Calculations on BaTeO3 in R3m with r2SCAN, on the structure from r2SCAN, of the electrons alone, at long wavelengths yield a refractive index in r2SCAN of 2.113 and a birefringence in r2SCAN of 0.115.

In the lab, CuI (F-43m) shows a hole mass of 1.4 m_e (γ). With r2SCAN+rVV10, we obtain for gamma-CuI in F-43m a hole mass in the heaviest direction of 0.79 mₑ, a holes' distance to the next band at their edge of 0.00 eV, an electrons' least distance to the next band, among the states near their edge of 3.34 eV and a holes' least distance to the next band, among the states near their edge of 0.00 eV.

With r2SCAN, we obtain for KI2Cl in No. 10 an electronic permittivity of 4.27.

With HSE06, we obtain for BaZn2S3 in No. 31 a calculated least direct gap of 3.17 eV.

Calculations on K2Mg(SeO3)2 in No. 166 with HSE06, on the structure from r2SCAN, of the electrons alone, at long wavelengths yield a birefringence in HSE06 of 0.142 and a refractive index in HSE06 of 1.669.

Experimentally, BPO4 (P3121) has a volume of 9.48 Å³/atom (diffraction). Calculations on BPO4 (boron phosphate) in No. 205 with r2SCAN yield a volume of 10 Å³/atom.

With r2SCAN, harmonic, we obtain for YbAuAl in No. 62 a ratio of the lowest phonon gap's upper edge to its lower (1 if there is no gap) by r2SCAN of 1.95, a top of the phonon spectrum by r2SCAN of 277 cm⁻¹, a lowest optical phonon at Γ (negative if imaginary) by r2SCAN of 42 cm⁻¹, a mean frequency of Au's vibrations by r2SCAN of 83 cm⁻¹, a root-mean-square displacement of Au along one axis at 298 K by r2SCAN of 0.091 Å and a root-mean-square displacement of Au along one axis at 0 K by r2SCAN of 0.0343 Å.

With r2SCAN+rVV10, we obtain for orthorhombic indium monosulfide a change of the mean refractive index with pressure of 88.97 10⁻³ per GPa, a largest stress-optic coefficient of 41.13 per TPa, a largest acousto-optic figure of merit for longitudinal sound of 399.77 10⁻¹⁵ s³/kg and a largest Brillouin figure n⁷p²/ρv of 5102 10⁻⁹ m² s/kg.

With r2SCAN, we obtain for ThGeSe in No. 139 a calculated band gap of 0.0 eV.

Calculations on YbNiH2 in No. 123 with r2SCAN yield a net magnetic moment of 0.0 μB/atom.

Calculations on BaCa2PtAu3 in No. 44 with PBE yield a formation energy of -0.8 eV/atom.

Calculations on Ti5Re2Zn in No. 123 with r2SCAN yield a volume of 16 Å³/atom.

With r2SCAN, we obtain for Nb5W in Cmmm a volume of 18 Å³/atom.

Calculations on ordered In0.5Ga0.5S in No. 186 with r2SCAN yield a mean electron effective mass of 0.23 m_e.

With DD-r2SCANH with spin-orbit coupling, we obtain for GeF3 in No. 148 a calculated band gap of 8.0 eV.

Calculations on Ba2GaGeN in No. 11 with HSE06 yield a formation energy of -0.6 eV/atom.

Calculations on CaWO4 (calcium tungsten oxide) in No. 141 with HSE06 yield a calculated band gap of 6.0 eV.

With PBEsol, we obtain for LiTl in No. 221 a logarithmic mean energy of the phonons that couple, with spin-orbit coupling of 7.1 meV, a London penetration depth without defects, with spin-orbit coupling of 34 nm, a coherence length without defects, with spin-orbit coupling of 581 nm, a spread of the superconducting gap over the Fermi surface, with spin-orbit coupling of 18 % and a product of λ and the phonons' mean square energy, with spin-orbit coupling of 121 meV².

With r2SCAN, we obtain for Rb2U2O7 in C2/m a calculated band gap of 1.9 eV.

With r2SCAN+rVV10, from the Fermi surface, we obtain for Cs3PtGe4 in Pmmn a mean plasma frequency of 2.82 eV.

Calculations on KCdGeF7 in No. 5 with r2SCAN yield a volume of 14 Å³/atom.

Calculations on dreyerite (BVO) with r2SCAN, at 0 K, by one route yield a spontaneous polarisation of 0.0 μC/cm².

Calculations on Ba3Pb5S8 in P1 with r2SCAN+rVV10, averaged at 300 K yield a mean hole mass of 0.37 mₑ.

Calculations on InBF4 (indium(I) tetrafluoroborate) in No. 216 with HSE06 yield a calculated band gap of 5.7 eV.